Simulation summary

S2W, atomically thin sheet by r²SCAN -> electron affinity 4.03 eV
tetragonal NbO5P (P4/nmm, No. 129), biaxially strained by -3% in the (001) plane by PET-OMat-S (machine-learned potential) -> volume 12.6 Å³/atom [experiment: unstrained NbO5P (P4/n): volume 11.97 Å³/atom (298 K, diffraction)]
hexagonal AlCW2 (P6_3/mmc, No. 194) by GGA-PBEsol -> formation energy -0.02 eV/atom
cubic AsGd (Fm-3m, No. 225) by HSE -> calculated band gap 0.00 eV